DFT results

When a (11-20) slab of Si<sub>2</sub>GeSn [R3m] (6.1 Å film, hydrogen-capped) is calculated with GGA-PBEsol, the z<sub>max</sub> − z<sub>min</sub> of the non-H nuclei in the slab is 4.288 Å and the d<sub>min</sub> (non-H atoms only) is 2.359 Å.
We ran optB88-vdW on a (001) slab of epsilon-Ag<sub>3</sub>Sn [Pmmn] (10.5 Å film) and found that its specific surface energy is 0.83 J m-2.
When an isolated sheet of SnO<sub>2</sub> is calculated with LAK, the electron affinity is 5.26 eV.
We ran r²SCAN on a (11-20) slab of MgScAlO<sub>4</sub> [R3m] (8.2 Å film) and found that its specific surface energy is 1.42 J m-2.
When an isolated sheet of Sb<sub>2</sub>SeTe<sub>2</sub> [R3m] (2 layers) is calculated with HSEsol (remark: doubtful), the electron affinity is 4.09 eV.
We ran GGA-PBE on hexagonal-diamond Ge [P63/mmc] and found that its V/N is 24.0 Å³ per atom. Experiment gives Ge (Fd-3m) a volume of 22.64 Å³/atom (298 K, diffraction).
We ran PW91 on neutral B<sub>Al</sub> in BAlP<sub>2</sub> [R3m] (28-atom cell) and found that its theoretical widest gap in the density of states around E<sub>F</sub> is 0.796 eV and its theoretical highest occupied to lowest unoccupied eigenvalue gap is 0.796 eV.
When a (11-20) slab of RuIr [R-3m] (4.0 Å film) is calculated with GGA-PBEsol, the specific surface energy is 3.31 J m-2.
We ran r²SCAN on Th<sub>2</sub>Al<sub>5</sub>Pt [Amm2] and found that its D<sub>calc</sub> is 7.883 g cm⁻³, its average nearest-neighbor distance ⟨d<sub>NN</sub>⟩ is 2.778 Å, its lattice parameter b is 6.656 Å, its length of lattice vector c is 11.37 Å, its average distance between Pt and its 12 nearest neighbours is 3.053 Å and its average distance between Al and its 12 nearest neighbours is 3.078 Å.
When scheelite LaNbO<sub>4</sub> is calculated with PET-OMAD-S (machine-learned potential), the V/N is 14.2 Å³ per atom. When LaNbO4 (C2/c) is measured, the volume is 13.95 Å³/atom (diffraction).
When an isolated sheet of MgCdI<sub>3</sub>Cl is calculated with HSE06@PBE, the E<sub>vac</sub> − E<sub>VBM</sub> is 6.70 eV.
We ran rev-vdW-DF2 on a sheet of Hf3ZrSe6S2 and found that its ΔE<sub>f</sub> is -1.42 eV atom⁻¹.